Calculated properties

According to DFT (PBEsol), Nb5Ir4Rh (space group P4/mmm) has a compression modulus of 272 GPa.

According to HSE12, the (100) surface of Sr2Cu2CoO2S2 (space group I4/mmm) (5.7 Å film) has a magnetic moment per atom of 0.33 Bohr magnetons per atom.

At the DFT (PBEsol) level, a neutral Pb-on-Te antisite (site 4 of 4) in Pb6SSeTe4 (space group P1) (36-atom cell, from the pure elements) (remark: doubtful) shows a ΔEf of 1.89 eV.

According to BEEF-vdW, a neutral Ge vacancy (site 6 of 7) in Ge13C (space group I-4m2) (28-atom cell, C-rich) (remark: doubtful: it includes the strain energy of another functional's geometry) has a ΔEf of 1.90 eV.

According to DFT (r2SCAN), the (010) surface of SrSbO2Cl (space group P21/m) (4.2 Å film) has a surface energy γ of 0.41 J m⁻².

According to PBEsol+DMFT, a (1 0 0)-oriented surface of CaNiGe (space group P4/nmm) (6.2 Å thick) has a maximum long-time d-shell magnetic moment in the paramagnetic phase of 0.065 Bohr magnetons, a largest unscreened (instantaneous) d-shell local moment of 0.983 Bohr magnetons and a quasiparticle mass enhancement of 1.141.

According to DFT (r2SCAN), neutral v_Ga (site 3 of 3) in Ga6PAs5 (space group P31m) (36-atom supercell, referenced to the pure elements) (remark: doubtful) has a ΔEf of 3.55 eV.

According to sX-LDA, Cl_Br (site 1 of 3) in K2TeBr6 (space group P21/c) (dopant: Cl, 4.17%) has a calculated largest gap near EF of 2.786 eV and a calculated occupied-unoccupied gap of 2.786 eV. Experimentally, undoped K2TeBr6 (P21/c) has an optical gap of 2.17 eV (optical).